Simulation summary

We ran DFT-PBEsol on SnSi7C5Ge3 [Pm, #6] (+1.5% isotropic strain within the (010) plane) and found that its cell volume per atom is 14.0 Å³/atom. We ran AM05 on TiCr3N4 [Pm-3m] and found that its cell volume per atom is 8.7 Å³/atom. When Fe3Co4Ni [Amm2, #38] is calculated with MEAM (force field), the cell volume per atom is 11.4 Å³/atom. When W3Ta4 [R-3m, #166] is calculated with DFT-PBEsol, the cell volume per atom is 17.2 Å³/atom. When WTe2 [R3m, #160] is calculated with DFT (LDA), the cell volume per atom is 24.5 Å³/atom. When LiC12 [P6/mmm] (-1.2% uniaxial strain along [1-100]) is calculated with PBE+D3(BJ), the cell volume per atom is 8.5 Å³/atom. We ran PET-OMat-S+D3(BJ) (machine-learned potential) on HfS3 [P21/m] and found that its cell volume per atom is 19.8 Å³/atom. We ran DFT-PBE on CaZn2Sb2 [P-3m1, #164] (+3% isotropic strain within the (0001) plane) and found that its cell volume per atom is 27.4 Å³/atom. As measured, unstrained CaZn2Sb2 (P-3m1) has a volume of 25.50 Å³/atom (diffraction). We ran PBE+D3(BJ) on Cs2AgInCl6 double perovskite and found that its cell volume per atom is 29.3 Å³/atom. As measured, it has a volume of 28.68 Å³/atom (213 K, diffraction). We ran DFT-PBE on LaNbSi2 [Pmn21, #31] and found that its cell volume per atom is 19.9 Å³/atom. We ran DFT-PBEsol on Al2SbAs [P-4m2, #115] (remark: doubtful) and found that its cell volume per atom is 26.0 Å³/atom. When Pd3Sn [P-6m2, #187] (+1.2% isotropic strain within the (0001) plane) is calculated with DFT-PBE, the cell volume per atom is 18.1 Å³/atom. In the lab, unstrained Pd3Sn (Pm-3m) shows a volume of 15.71 Å³/atom (diffraction). When Mg3CoF8 [Cmmm, #65] (-1% isotropic strain within the (100) plane) is calculated with MACE-MPA-0 (machine-learned potential), the cell volume per atom is 11.5 Å³/atom. We ran DFT-PBEsol on VPbS2 [P63/mmc, #194] (-1% isotropic strain within the (11-20) plane) and found that its cell volume per atom is 19.2 Å³/atom. When Pb3HfSn2S9 [Cmmm, #65] is calculated with DFT-r2SCAN, the cell volume per atom is 25.2 Å³/atom. We ran PET-MAD-S 1.6 (machine-learned potential) on Pb3SiS8 [R-3m, #166] (-0.8% isotropic strain within the (0001) plane) and found that its cell volume per atom is 24.3 Å³/atom. We ran rev-vdW-DF2 on Pb8SSe7 [Amm2, #38] (-1% axial strain in the [100] direction) and found that its cell volume per atom is 28.8 Å³/atom. We ran DFT-PBE on RuMo [R-3m] and found that its cell volume per atom is 14.8 Å³/atom. We ran PET-OMat-S (machine-learned potential) on ZrFe6Si6 [Cmmm, #65] and found that its cell volume per atom is 12.3 Å³/atom. We ran MACE-MPA-0 (machine-learned potential) on CdZn3S2Se2 [R3m] and found that its cell volume per atom is 23.4 Å³/atom. When Mg2Cd2ZnHgTe6 [C2, #5] (+0.5% isotropic strain within the (100) plane) is calculated with DFT (LDA), the cell volume per atom is 31.8 Å³/atom. When BaCaMg4As4 [P2/m, #10] (-2.4% isotropic strain within the (001) plane) is calculated with PET-OMAD-S (machine-learned potential), the cell volume per atom is 24.0 Å³/atom. We ran DFT (LDA) on trigonal Te and found that its cell volume per atom is 31.4 Å³/atom. When it is measured, the volume is 33.94 Å³/atom (diffraction). We ran GFN1-xTB (tight binding) on beta-Si3N4 (+2% isotropic strain within the (0001) plane) and found that its cell volume per atom is 11.7 Å³/atom. When unstrained Si3N4 (P63/m) is measured, the volume is 10.39 Å³/atom (150 K, diffraction). We ran PET-OMat-S (machine-learned potential) on NiAl3 [R-3m, #166] (+1.5% axial strain in the [0001] direction) and found that its cell volume per atom is 14.5 Å³/atom. When MnFe2Co3Ni6 [Pmm2, #25] is calculated with PET-OMat-S (machine-learned potential), the cell volume per atom is 11.1 Å³/atom. When Y2CH2 [I-4m2, #119] is calculated with vdW-DF-cx, the cell volume per atom is 21.2 Å³/atom. We ran DFT-r2SCAN on ScNi2 [Fd-3m] and found that its cell volume per atom is 13.4 Å³/atom. In the lab, it shows a volume of 13.84 Å³/atom (diffraction). We ran r2SCAN+rVV10 on h-BN (+1% isotropic strain within the (0001) plane) and found that its cell volume per atom is 9.0 Å³/atom. Measurements on unstrained BN (P63/mmc) find a volume of 9.04 Å³/atom (diffraction). When Ga2InP2Sb [P3m1, #156] is calculated with RPBE, the cell volume per atom is 26.5 Å³/atom. We ran SevenNet-l3i5 (machine-learned potential) on HfZr2NbSe8 [Pmm2, #25] and found that its cell volume per atom is 23.8 Å³/atom. When BaSnTi2O7 [Imma, #74] is calculated with SevenNet-0 (machine-learned potential), the cell volume per atom is 12.8 Å³/atom.